When cubic Fe2GeO4 [Fd-3m, No. 227] is calculated with MS2, the ΔEf is -1.4 eV per atom.
When L12 LaPd3 [Pm-3m] is calculated with HSE06 hybrid DFT, the ΔEf is -1.0 eV per atom.
When cubic W2ZrO8 [P2_13, No. 198] is calculated with optB88-vdW, the ΔEf is -2.7 eV per atom.
We ran r²SCAN+D3 on rhombohedral BiI3 [R-3, No. 148] and found that its ΔEf is -0.5 eV per atom. In experiments on BiI3 (R-3), the formation enthalpy is -150 kJ/mol, or -0.389 eV/atom (298 K).
We ran revPBE on orthorhombic Au3Ho [Pmmn, No. 59] and found that its ΔEf is -0.7 eV per atom.
When chalcopyrite SnZnP2 [I-42d, No. 122] is calculated with vdW-DF3-opt2, the ΔEf is -0.2 eV per atom. As measured, it has a formation enthalpy of -86.6 kJ/mol.
When chalcopyrite ZnSiP2 [I-42d] is calculated with DFT-LDA, the ΔEf is -0.3 eV per atom. When ZnSiP2 (I-42d) is measured, the formation enthalpy is -123.9 kJ/mol.
We ran r²SCAN0 on tetragonal AgLaSb2 [P4/nmm, No. 129] and found that its ΔEf is -1.0 eV per atom.
When orthorhombic GeS2 is calculated with MACE-MPA-0 (a learned potential that was trained on PBE), at its own relaxed structure and not DFT's, the ΔEf is -0.3 eV per atom. In experiments on GeS2 (P21/c), the formation enthalpy is -125 kJ/mol (at 298 K, by fluorine bomb calorimetry).
When B2 AlFe is calculated with DFT (PBE), the ΔEf is -0.3 eV per atom. Experiment gives it a formation enthalpy of -50 kJ/mol (B2).
We ran r²SCAN+rVV10 on chalcopyrite-type SnZnSb2 and found that its ΔEf is -0.1 eV per atom.
When orthorhombic Gd2Ba3P4S16 [Pbcn, No. 60] is calculated with B3LYP, the ΔEf is -1.3 eV per atom.
We ran HSE06 hybrid DFT on alpha-quartz GeO2 [P3121] and found that its ΔEf is -1.7 eV per atom. In experiments on GeO2 (P3121), the formation enthalpy is -555 kJ/mol (β, trigonal).
We ran r²SCAN+D3 on CePO4 [P21/c] and found that its ΔEf is -3.3 eV per atom. As measured, it has a formation enthalpy of -1939 kJ/mol (monoclinic).
When L12 Cu3Pt is calculated with BEEF-vdW, with its ensemble's spread, the ΔEf is -0.1 eV per atom. As measured, Cu3Pt (Pm-3m) has a formation enthalpy of -43.2 kJ/mol.
When orthorhombic VPbO3Cl [Pnma, No. 62] is calculated with HSE06+D3, the ΔEf is -1.9 eV per atom.
When rock-salt PbSe is calculated with PET-OMat (a learned potential that was trained on PBE), at its own relaxed structure and not DFT's, the ΔEf is -0.6 eV per atom. When it is measured, the formation enthalpy is -102.9 kJ/mol (298 K).
When geikielite (TiMgO3) [R-3, No. 148] is calculated with PET-MAD (a learned potential that was trained on r²SCAN), at its own relaxed structure and not DFT's, the ΔEf is -3.3 eV per atom. Experimentally, it has a formation enthalpy of -1570 kJ/mol, or -3.26 eV/atom (298 K, Kubaschewski's thermochemical tables).
When zircon-type VTbO4 is calculated with HSE06 hybrid DFT, the ΔEf is -3.2 eV per atom.
We ran SCAN on Cu12Sb4S13 [I-43m] and found that its ΔEf is -0.3 eV per atom. As measured, it has a formation enthalpy of -929 kJ/mol (at 298 K, by electromotive force measurements).
When Ti2CS MAX phase is calculated with revPBE, the ΔEf is -1.2 eV per atom.
When CsCl-type RuSc is calculated with r²SCAN+D4, the ΔEf is -0.6 eV per atom. In the lab, it shows a formation enthalpy of -0.461 eV per atom (give or take 0.023, by direct synthesis calorimetry).
When fcc PdH is calculated with vdW-DF-cx, the ΔEf is -0.1 eV per atom.
We ran DFT (PBE) on green phase CuSm2BaO5 and found that its ΔEf is -2.6 eV per atom.
We ran revPBE on millerite (NiS) and found that its ΔEf is -0.3 eV per atom. Experiment gives it a formation enthalpy of -82 kJ/mol (millerite, 298.15 K).
We ran HSE06+D3 on Cr3Si-type AlNb3 and found that its ΔEf is -0.2 eV per atom. Measurements on it find a formation enthalpy of -77 kJ/mol (powder, 298 K, Knudsen effusion vapour pressure).
We ran DFT (PBE) on kamiokite (Mo3Fe2O8) and found that its ΔEf is -1.6 eV per atom.
We ran PBE+U on ZnCo2O4 [Fd-3m] and found that its ΔEf is -1.4 eV per atom.
We ran PBE0 on daubréelite (Cr2FeS4) and found that its ΔEf is -1.0 eV per atom. When it is measured, the formation enthalpy is -488 kJ/mol (at 298 K, by galvanic cell measurements).
We ran revPBE+D3 on LiGaSe2 [Pna21] and found that its ΔEf is -0.9 eV per atom.
When orthorhombic Ga2Na2GeS6 [Fdd2, No. 43] is calculated with LAK, the ΔEf is -1.0 eV per atom.
We ran DFT (PBEsol) on GdAl2 [Fd-3m] and found that its ΔEf is -0.5 eV per atom.